Computed values

EAM (force field) run on FeCo7 intermetallic (Pmmm) finished: average volume per atom = 11.2 Å^3/atom
r2SCAN meta-GGA run on B5Al2As3Sb4 (R3m) finished: average volume per atom = 18.9 Å^3/atom
r2SCAN+SOC run on rocksalt CdS, P = 5 GPa finished: average volume per atom = 19.3 Å^3/atom [measured: CdS (F-43m) at ambient pressure: volume 24.81 Å³/atom (diffraction)]
DFT-LDA run on Ti2CoPd2Si4 (titanium cobalt palladium silicide) (P-3m1), +1.6% uniaxial strain parallel to [11-20] finished: average volume per atom = 14.9 Å^3/atom
MACE-MPA-0 (machine-learned potential) run on Ag5Zn3 (Cmmm) finished: average volume per atom = 16.7 Å^3/atom
r2SCAN meta-GGA run on Ag3Cu2NiSb2 (silver copper nickel antimonide) (R3m) finished: average volume per atom = 16.9 Å^3/atom
DFT (PBEsol) run on ZrNbRu2Co2 (Imm2) finished: average volume per atom = 14.2 Å^3/atom
DFT (PBEsol) run on RbNiO6I (P312), P = 6 GPa finished: average volume per atom = 13.9 Å^3/atom
r2SCAN+rVV10 run on CdBi2S4 (cadmium bismuth sulfide) (R-3m), +1.5% uniaxial strain parallel to [1-100] finished: average volume per atom = 24.5 Å^3/atom
DFT (PBEsol) run on Li4SiGeS6 (Cm), (001) biaxial strain, ε = +1.5% finished: average volume per atom = 19.8 Å^3/atom
PET-OMat-S (machine-learned potential) run on TiTaCo5Pt (Pmm2) finished: average volume per atom = 12.4 Å^3/atom
r2SCAN+D3(BJ) run on Hf2ZrSnS8 (P-1), P-1 order finished: average volume per atom = 22.6 Å^3/atom
DFT (PBEsol) run on Mg2Cd2ZnTe5 (R3m) finished: average volume per atom = 25.8 Å^3/atom
rev-vdW-DF2 run on BiAs2InSe2Te4 (Pm), (001) biaxial strain, ε = -3% finished: average volume per atom = 28.2 Å^3/atom
rVV10 run on C16H12Se2 (P2_1) finished: average volume per atom = 10.7 Å^3/atom
r2SCAN meta-GGA run on CaSiF6 (R-3), +1% uniaxial strain along [0001] (remark: doubtful: it relaxed to a cell whose proportions differ from the given one's by over 8%) finished: average volume per atom = 13.2 Å^3/atom